Computed values

## NbMo3Co3 [P-6m2]
r2SCAN+rVV10 results
calculated band gap Eg: 0.00 eV

## KSbS2 [C2/c]
PBE results
calculated band gap Eg: 1.63 eV
experiment: band gap 1.67 eV (polycrystal, 300 K, database entry flagged as not calculated)

## CoTi2Se4 [C2/m]
r2SCAN results
calculated band gap Eg: 0.00 eV

## zinc blende manganese monosulfide
r2SCANh results
calculated band gap Eg: 3.21 eV